First-principles data

CaCuP (space group P63/mmc, hexagonal) (biaxial ε∥ = -1%, (0001) plane) was studied in SevenNet-0 (machine-learned potential), where its average volume per atom equals 18.4 Å^3/atom.
Within DFT (PBEsol), TaWCSi (space group C2/m, monoclinic) (biaxial ε∥ = +2.4%, (001) plane) is found to have a computed band gap of 0.00 eV.
Cd2ZnSe3 (space group P3m1) was studied in DFT (PBE), where its C33 equals 86.77 GPa, its C44 equals 15.53 GPa, its ν_VRH equals 0.336, its polycrystalline longitudinal elastic wave velocity vl equals 3.682 km s⁻¹, its polycrystalline transverse sound velocity equals 1.830 km s⁻¹ and its elastic Debye temperature θD equals 202.6 K.
Within PET-MAD-S 1.6 (machine-learned potential), CuAu-type InGaAs2 (biaxial ε∥ = +0.75%, (001) plane) is found to have a lowest ω_opt(Γ) (< 0 if imaginary) of 67.36 cm^-1.
Measurements on TaS2 (Fmm2) at ambient pressure find a volume of 35.06 Å³/atom (diffraction). 1T-tantalum(IV) sulfide (at a pressure of 4 GPa) was studied in r²SCAN+rVV10, where its average volume per atom equals 18.1 Å^3/atom.
Within DFT-LDA, W2MoN3 (space group Immm, orthorhombic) is found to have an electronic DOS in a window of about ±0.2 eV centered on the Fermi energy of 0.563 states/eV per atom.
Ga4Te3S (space group P3m1, trigonal) ((0001) in-plane biaxial strain of -3%, no out-of-plane cell relaxation) was studied in MS2, where its computed direct gap Eg,dir equals 0.809 eV.
TaNb3O8 (space group Cmmm, orthorhombic) (+0.5% uniaxial deformation along [001]) was studied in DFT (PBEsol), where its average volume per atom equals 11.7 Å^3/atom.